## ordered In₀.₅Ga₀.₅Sb (P3m1, No. 156), ε_[0001] = -1.5%, uniaxial
DFT (PBEsol) results
atomic volume: 31.3 A^3/atom

## Ca₃Ag₃SbPAs (P6̄, No. 174)
DFT (PBEsol) results
atomic volume: 21.2 A^3/atom

## moissanite-6H (carborundum), biaxially strained by +2% in the (0001) plane
GFN1-xTB (tight binding) results
atomic volume: 11.7 A^3/atom
lab value: unstrained SiC (6-layer polytype, P63mc): volume 10.36 Å³/atom (diffraction)

## PdPtS2 (R3m)
DFT-LDA results
atomic volume: 16.7 A^3/atom

## zinc-blende aluminium arsenide (F4̄3m, No. 216), biaxially strained by +2.25% in the (001) plane
DFT (PBEsol) results
atomic volume: 23.4 A^3/atom
lab value: unstrained AlAs (F-43m): volume 22.67 Å³/atom (diffraction)

## AuCu₅Sn₆ (P3̄m1, No. 164), ε_[0001] = +1.5%, uniaxial
DFT (PBEsol) results
atomic volume: 19.1 A^3/atom

## ordered Ge₀.₂Si₀.₈C (R3m, No. 160)
DFT-LDA results
atomic volume: 10.5 A^3/atom

## AlB2-type niobium diboride
PET-MAD-S 1.6 (machine-learned potential) results
atomic volume: 9.3 A^3/atom

## L11 PtAg (R3̄m, No. 166)
DFT (PBE) results
atomic volume: 16.4 A^3/atom

## In₃P₂As (Cc, No. 9), ε_[001] = -1%, uniaxial
PET-OMat-S+D3(BJ) (machine-learned potential) results
atomic volume: 26.4 A^3/atom

## In₃NAsSb (P3m1, No. 156), pressure: 1 GPa
DFT (PBEsol) results
atomic volume: 25.0 A^3/atom

## rock-salt scandium(III) nitride, biaxially strained by -1.5% in the (001) plane
SCAN results
atomic volume: 11.1 A^3/atom
lab value: unstrained ScN (Fm-3m): volume 11.39 Å³/atom (diffraction)

## PbMgSSe (Pmm2, No. 25)
PET-MAD-S 1.6 (machine-learned potential) results
atomic volume: 30.5 A^3/atom

## rubidium bromide (Pm3̄m, No. 221)
DFT-LDA results
atomic volume: 31.2 A^3/atom
lab value: RbBr (Fm-3m): volume 40.65 Å³/atom (diffraction)

## Al₂GaP₂As (P3m1, No. 156), biaxially strained by -3% in the (101̄0) plane
GFN1-xTB (tight binding) results
atomic volume: 21.1 A^3/atom

## MnZnTe₂ (P4̄m2, No. 115), biaxially strained by -0.75% in the (001) plane
DFT (PBEsol) results
atomic volume: 28.3 A^3/atom